Calculated properties

Compound & Symmetry & Case & Functional & Remark & Result & experiment \\
\hline
ordered PtSe1.5Te0.5 & P3m1 & - & r²SCAN+D3(BJ) & - & cell parameter a 3.820 angstrom; lattice parameter c 10.29 angstrom; density 9.637 g/cc; average nearest-neighbor distance 2.559 angstrom; shortest Se nearest-neighbour distance 2.534 angstrom; maximum distance from Se to its first-shell neighbors 2.560 angstrom & - \\
Sc3As2S & P-3m1 & - & DFT (PBEsol) & - & cell parameter a 3.769 angstrom; lattice parameter c 9.220 angstrom; density 4.638 g/cc; average nearest-neighbor distance 2.656 angstrom & - \\
ordered ZnSnP1.5Sb0.5 & C2 & - & hybrid DFT (HSE06) & - & cell parameter a 13.01 angstrom; unit-cell edge length b 5.824 angstrom; lattice parameter c 5.842 angstrom; density 4.886 g/cc; average nearest-neighbor distance 2.462 angstrom; lattice angle β of the conventional cell 116.5 ° & - \\
SnTiNb2S8 & P-1 & uniaxially strained by +1.5% along [001] & r²SCAN+D3(BJ) & - & cell parameter a 6.730 angstrom; unit-cell edge length b 6.732 angstrom; lattice parameter c 7.133 angstrom; density 4.027 g/cc; average nearest-neighbor distance 2.467 angstrom; shortest S nearest-neighbour distance 2.443 angstrom & - \\
CuSnS3 & R-3 & -1.5% uniaxial strain along [0001] & r²SCAN+D3(BJ) & - & cell parameter a 6.233 angstrom; lattice parameter c 18.27 angstrom; density 4.513 g/cc; average nearest-neighbor distance 2.257 angstrom; shortest Sn nearest-neighbour distance 2.557 angstrom; maximum distance from Sn to its first-shell neighbors 2.562 angstrom & - \\
InSe & Pnnm & - & DFT (r2SCAN) & - & cell parameter a 4.840 angstrom; unit-cell edge length b 11.05 angstrom; lattice parameter c 4.139 angstrom; density 5.817 g/cc; average nearest-neighbor distance 2.648 angstrom & InSe (rhombohedral, R3m): density = 5.59 g/cm³ \\
SnPbSe2 & P4/mmm & -1.6% equibiaxial strain in (001) & DFT (r2SCAN) & - & cell parameter a 4.248 angstrom; lattice parameter c 6.120 angstrom; density 7.275 g/cc; average nearest-neighbor distance 3.004 angstrom; shortest Pb nearest-neighbour distance 3.004 angstrom; maximum distance from Pb to its first-shell neighbors 3.060 angstrom & - \\
CaAuAs & Cmc21 & - & DFT (PBEsol) & - & cell parameter a 4.396 angstrom; unit-cell edge length b 7.580 angstrom; lattice parameter c 7.795 angstrom; density 7.978 g/cc; average nearest-neighbor distance 2.733 angstrom; mean nearest-neighbour (NN) distance of arsenic for a coordination number of 3 2.542 angstrom & - \\
ZnVCaF6 & P312 & - & hybrid DFT (HSE06) & - & cell parameter a 5.350 angstrom; lattice parameter c 4.883 angstrom; density 3.709 g/cc; average nearest-neighbor distance 2.076 angstrom; shortest Ca nearest-neighbour distance 2.294 angstrom; maximum distance from Ca to its first-shell neighbors 2.294 angstrom & - \\
Zn5S4Te & P3m1 & -1% uniaxial strain along [1-100] & hybrid DFT (HSE06) & - & cell parameter a 3.911 angstrom; lattice parameter c 32.34 angstrom; density 4.488 g/cc; average nearest-neighbor distance 2.373 angstrom; shortest Te nearest-neighbour distance 2.548 angstrom; maximum distance from Te to its first-shell neighbors 2.652 angstrom & - \\
CuNiSr2Sb2 & P-6m2 & - & DFT (r2SCAN) & - & cell parameter a 4.406 angstrom; lattice parameter c 9.191 angstrom; density 5.815 g/cc; average nearest-neighbor distance 2.829 angstrom; shortest Cu nearest-neighbour distance 2.544 angstrom; maximum distance from Cu to its first-shell neighbors 2.544 angstrom & - \\
In2YRbF6 & R3 & P = 6 GPa & DFT (PBEsol) & - & cell parameter a 6.471 angstrom; lattice parameter c 14.05 angstrom; density 5.066 g/cc; average nearest-neighbor distance 2.262 angstrom; shortest F nearest-neighbour distance 2.123 angstrom; maximum distance from F to its first-shell neighbors 2.384 angstrom & - \\
Ru2LaSiAs & I4mm & -0.5% equibiaxial strain in (001) & DFT (r2SCAN) & - & cell parameter a 4.200 angstrom; lattice parameter c 10.26 angstrom; density 8.147 g/cc; average nearest-neighbor distance 2.556 angstrom; shortest Si nearest-neighbour distance 2.361 angstrom; maximum distance from Si to its first-shell neighbors 2.361 angstrom & - \\
brannerite-type MnV2O6 & C2/m & - & DFT (r2SCAN) & - & cell parameter a 9.310 angstrom; unit-cell edge length b 3.491 angstrom; lattice parameter c 6.691 angstrom; density 4.182 g/cc; average nearest-neighbor distance 1.754 angstrom; lattice angle β of the conventional cell 112.6 ° & a = 9.301, b = 3.532, c = 6.752 Å (powder XRD, on the paper's own axes) \\
Ag4Au & I4/m & P = 5 GPa & DFT (r2SCAN) & - & cell parameter a 6.393 angstrom; lattice parameter c 4.073 angstrom; density 12.54 g/cc; average nearest-neighbor distance 2.856 angstrom; shortest Ag nearest-neighbour distance 2.856 angstrom; maximum distance from Ag to its first-shell neighbors 2.872 angstrom & - \\
Ga2AlAs3 & I-4m2 & at 0.5 GPa & DFT (r2SCAN) & - & cell parameter a 4.005 angstrom; lattice parameter c 16.94 angstrom; density 4.781 g/cc; average nearest-neighbor distance 2.448 angstrom; shortest Ga nearest-neighbour distance 2.449 angstrom; maximum distance from Ga to its first-shell neighbors 2.453 angstrom & - \\
SbS & P-3m1 & - & r²SCAN+D3(BJ) & - & cell parameter a 3.954 angstrom; lattice parameter c 22.66 angstrom; density 4.996 g/cc; average nearest-neighbor distance 2.734 angstrom; shortest Sb nearest-neighbour distance 2.666 angstrom; maximum distance from Sb to its first-shell neighbors 2.899 angstrom & - \\
BeCs4As2 & R-3m & - & DFT (r2SCAN) & - & cell parameter a 6.212 angstrom; lattice parameter c 27.31 angstrom; density 3.768 g/cc; average nearest-neighbor distance 2.986 angstrom & - \\
Au2Ni4MnMgN2 & I4/mmm & - & DFT (r2SCAN) & not the ground state & cell parameter a 5.408 angstrom; lattice parameter c 8.034 angstrom; density 10.40 g/cc; average nearest-neighbor distance 2.090 angstrom & - \\
Ti6HfAl & P-6m2 & - & DFT (r2SCAN) & - & cell parameter a 5.910 angstrom; lattice parameter c 4.684 angstrom; density 5.776 g/cc; average nearest-neighbor distance 2.893 angstrom & - \\
orthorhombic OsB2 & - & -2% equibiaxial strain in (001) & DFT (r2SCAN) & - & cell parameter a 2.817 angstrom; unit-cell edge length b 4.590 angstrom; lattice parameter c 4.109 angstrom; density 13.24 g/cc; average nearest-neighbor distance 1.900 angstrom; shortest Os nearest-neighbour distance 2.168 angstrom & OsB2 (orthorhombic OsB2 type, Pmmn): a = 4.686, b = 2.873, c = 4.078 Å (300 K, Pmmn setting, powder XRD, on the paper's own axes); unstrained OsB2 (orthorhombic, Pmmn): density = 12.83 g/cm³ (theoretical density from lattice) \\
CuAg5 & Pmmm & - & DFT (r2SCAN) & - & cell parameter a 2.845 angstrom; unit-cell edge length b 3.959 angstrom; lattice parameter c 8.720 angstrom; density 10.19 g/cc; average nearest-neighbor distance 2.796 angstrom & - \\
BeZnTe2 & P-4m2 & -0.8% uniaxial strain along [110] & DFT (r2SCAN) & - & cell parameter a 4.141 angstrom; lattice parameter c 5.941 angstrom; density 5.372 g/cc; average nearest-neighbor distance 2.515 angstrom; shortest Te nearest-neighbour distance 2.480 angstrom; maximum distance from Te to its first-shell neighbors 2.620 angstrom & - \\
ordered In0.6Ga0.4P0.8Sb0.2 & R3m & - & DFT (r2SCAN) & - & cell parameter a 4.131 angstrom; lattice parameter c 51.18 angstrom; density 4.805 g/cc; average nearest-neighbor distance 2.480 angstrom & - \\
MnSiO3 & R-3 & +1.6% equibiaxial strain in (0001) & hybrid DFT (HSE06) & - & cell parameter a 4.856 angstrom; lattice parameter c 14.19 angstrom; density 4.506 g/cc; average nearest-neighbor distance 1.846 angstrom; shortest O nearest-neighbour distance 1.788 angstrom; maximum distance from O to its first-shell neighbors 2.076 angstrom & unstrained MnSiO3 (rhodonite, P-1): density = 3.62 g/cm³ (natural mineral, Pajsberg, may contain Ca) \\
LiO8 & C2/m & - & rVV10 & - & cell parameter a 7.879 angstrom; unit-cell edge length b 6.016 angstrom; lattice parameter c 4.153 angstrom; density 2.434 g/cc; average nearest-neighbor distance 1.340 angstrom; lattice angle β of the conventional cell 110.7 ° & - \\
Ti4Ni4In2BiSb & I-4 & -1.5% biaxial strain in the (001) plane & hybrid DFT (HSE06) & - & cell parameter a 5.824 angstrom; lattice parameter c 11.99 angstrom; density 8.056 g/cc; average nearest-neighbor distance 2.521 angstrom; shortest Ti nearest-neighbour distance 2.492 angstrom; maximum distance from Ti to its first-shell neighbors 3.072 angstrom & - \\
CoMo & P4/mmm & +1% equibiaxial strain in (001) & DFT (r2SCAN) & - & cell parameter a 2.651 angstrom; lattice parameter c 3.646 angstrom; density 10.03 g/cc; average nearest-neighbor distance 2.615 angstrom; shortest Mo nearest-neighbour distance 2.615 angstrom; maximum distance from Mo to its first-shell neighbors 2.651 angstrom & - \\
ordered Sc0.75Al0.25N & I4/mmm & -0.5% equibiaxial strain in (001) & hybrid DFT (HSE06) & - & cell parameter a 4.406 angstrom; lattice parameter c 8.752 angstrom; density 4.258 g/cc; average nearest-neighbor distance 2.154 angstrom; shortest Sc nearest-neighbour distance 2.188 angstrom; maximum distance from Sc to its first-shell neighbors 2.282 angstrom & - \\
Nb2Co & I4/mcm & -1.5% biaxial strain in the (110) plane & DFT (r2SCAN) & - & cell parameter a 6.091 angstrom; lattice parameter c 4.925 angstrom; density 8.901 g/cc; average nearest-neighbor distance 2.553 angstrom; shortest Nb nearest-neighbour distance 2.574 angstrom; maximum distance from Nb to its first-shell neighbors 3.276 angstrom & - \\
ThSiSe & I4/mmm & - & DFT (PBEsol) & - & cell parameter a 3.956 angstrom; lattice parameter c 17.46 angstrom; density 8.240 g/cc; average nearest-neighbor distance 2.912 angstrom; shortest Si nearest-neighbour distance 2.797 angstrom; maximum distance from Si to its first-shell neighbors 3.035 angstrom & ThSiSe (tetragonal, P4/nmm): density = 7.99 g/cm³ (X-ray density) \\
WZnSrBaO6 & F-43m & - & hybrid DFT (HSE06) & - & cell parameter a 8.037 angstrom; density 7.295 g/cc; average nearest-neighbor distance 2.117 angstrom & - \\